DFT results

Calculations on Ta2Te5 in C2/m with r2SCAN+rVV10 yield a calculated bandgap of 0.00 eV.
With HSE, we obtain for BaTaO2N in Pmc2_1, No. 26 a calculated bandgap of 2.35 eV. In experiments on BaTaO2N (alloy, Pm-3m), the band gap is 1.89 eV (diffuse reflectance).
Calculations on C15 CeNi2 with r²SCAN yield a calculated bandgap of 0.00 eV. Experimentally, CeNi2 (Fd-3m) has a band gap of 0 eV (Laves, a metal, no gap).
Calculations on Mn3VTe4 in P63/mmc with HSE yield a calculated bandgap of 1.61 eV.
With HSE, we obtain for InAlSi2S6 in R3, No. 146 a calculated bandgap of 2.72 eV.
With HSE, we obtain for MgBO2F in Pca2_1, No. 29 a calculated bandgap of 7.87 eV.
Calculations on InTiWN2 in P3m1, No. 156 with r²SCAN yield a calculated bandgap of 0.00 eV.
Calculations on Be3Al2C3 in R-3m, No. 166 with HSE yield a calculated bandgap of 1.84 eV.